Calculated properties

SevenNet-0 (machine-learned potential) gives an orthorhombic NbMo2(010) slab (space group Fmmm) (4.5 Å film) a surface energy per unit area of 2.3 J/m2. vdW-DF-C09 gives trigonal SnSi2Ge3 (space group P3m1) an electronic density of states near the Fermi level (within about 0.4 eV) of 0.072 states/eV per atom. GGA-PBE gives Al2Ir (space group P4/mmm) a cell parameter a of 4.287 Å and a lattice parameter c of 2.816 Å. GGA-PBEsol gives an orthorhombic HfTiGe2Si2(110) slab (space group F222) (6.5 Å film) an electronic density of states near the Fermi level (within about 0.2 eV) of 0.478 states/eV per atom. When PtO2 (P-3m1) is measured, the band gap is 1.3 eV (film, optical). HSE03 gives a two-dimensional (2D) nanosheet of α-PtO2 (space group P-3m1) (2 layers) a calculated Eg of 2.9 eV. optB88-vdW predicts that a rhombohedral PbMgSSe(11-20) slab (space group R3m) (4.0 Å film) has an electron affinity χ of 3.0 eV. WC gives neutral V(Na) (site 3 of 3) in monoclinic Na5AgF6 (space group P2/m) (24-atom cell) a net μ_spin per cell of 1 Bohr magnetons and a largest local spin magnetic moment μ_spin of 0.300 Bohr magnetons. PET-OMat-S (machine-learned potential) predicts that S(N) in cubic ZrN (1 in 16) has a substitution energy of 2.2 eV. LDA predicts that the (010) surface of orthorhombic ZnSiN2 (space group Pna21) (12.5 Å film) has an ionization potential (IP) of 6.2 eV. GGA-PBEsol predicts that a MnP-type PdGe(001) slab (9.3 Å film) has a calculated Eg of 0.0 eV. PET-MAD-S 1.6 (machine-learned potential) predicts that the (11-20) surface of HfZrC2 (space group R-3m) (8.3 Å film) has a surface energy per unit area of 3.7 J/m2. GGA-PBE gives an orthorhombic Ge2N2O(010) slab (space group Cmc2_1) (5.8 Å film) a surface energy per unit area of 1.4 J/m2. rev-vdW-DF2 predicts that Bi substituting for Se (site 4 of 4) in NbWMo2Se8 (space group P-6m2) (1 in 24) has a substitution energy of 2.4 eV. PW91 predicts that hexagonal TaP (space group P-6m2) (under -1.2% of biaxial strain in the (0001) plane) has an electronic density of states near the Fermi level (within about 0.4 eV) of 0.175 states/eV per atom. PBE+D3(BJ) predicts that the (11-20) surface of CuPt-ordered GaAlAs2 (space group R3m) (8.1 Å film) has an ionization potential (IP) of 5.2 eV. GGA-PBEsol gives cubic Co3Au (space group Pm-3m) a Debye temperature from elastic constants of 417.7 K. HSE gives monoclinic PtSeS (space group P2_1/c) a calculated Eg of 1.9 eV. GGA-PBEsol gives S substituting for Br in Ti2PBr (space group P-6m2) (11.1% S) (remark: doubtful: the average over energy may be far from the value at the Fermi level itself, and can even change the other way) an electronic density of states near the Fermi level (within about 0.4 eV) of 0.412 states/eV per atom. LDA gives Ge(Al) (next to 3 As and 1 Sb) in monoclinic Al3As2Sb (space group Cm) (1 in 15) (remark: doubtful: it includes the strain energy of another functional's geometry) a substitution energy of 1.6 eV. HSE06@PBE gives a neutral Se-on-S antisite in Cd2SSe (space group P3m1) (36-atom cell) a calculated width of the largest electronic gap close to EF of 1.701 eV and a calculated energy separation between the highest filled and lowest empty states of 1.701 eV. GGA-PBE predicts that neutral V(Ge) (site 8 of 8) in monoclinic SnSi3Ge4 (space group Cm) (48-atom cell, from the pure elements) has a defect formation energy of 0.1 eV. LDA gives monoclinic ScGaYAlN4 (space group Pm) a CBM effective mass of 0.33 m0. In the lab, Sr2H3NO6 (P-62m) shows a volume of 11.20 Å³/atom (293 K, diffraction). MACE-MPA-0 (machine-learned potential) predicts that hexagonal Sr2H3NO6 (space group P-62m) has a V/N of 12 Å³ per atom. GGA-PBEsol predicts that the (010) surface of IrPtGeSi (space group Pmc21) (12.2 Å film) has a surface energy per unit area of 2.1 J/m2. PET-MAD-S 1.6 (machine-learned potential) gives Li4La4Si5Ge (space group Cm) a polycrystalline transverse sound velocity of 3.018 km/s and a Debye temperature from elastic constants of 359.3 K. HSE06@PBE gives the (11-20) surface of Pb2SSe (space group P3m1) (5.0 Å film) an electron affinity χ of 2.6 eV. optB88-vdW gives Bi substituting for Zr in ZrTiSe4 (space group P2/m) (under +2.4% of biaxial strain in the (100) plane, 1 in 4) an electronic density of states near the Fermi level (within about 0.4 eV) of 0.220 states/eV per atom. r²SCAN gives P(C) (site 1 of 2) in 4H-SiC (space group P6_3mc) (under -1.6% of biaxial strain in the (0001) plane, 1 in 16) (remark: doubtful: it includes the strain energy of another functional's geometry) a substitution energy of 3.8 eV. When FeF3 (R-3c) is measured, the ordered moment is 4.45 μB (rhombohedral, for Fe, neutron diffraction). LDA gives α-FeF3 (remark: not the ground state) a largest local spin magnetic moment μ_spin of 4.329 Bohr magnetons. RPBE predicts that the (001) surface of TiNiSi2 (space group Pmmn) (9.7 Å film) has a calculated Eg of 0.0 eV. SevenNet-l3i5 (machine-learned potential) gives neutral O(i) in rhombohedral ScIn3AlN5 (space group R3m) (30-atom cell, from the pure elements) a defect formation energy of -0.8 eV. r²SCAN gives the (11-20) surface of CdZnO2 (space group R3m) (6.9 Å film) an electron affinity χ of 4.6 eV.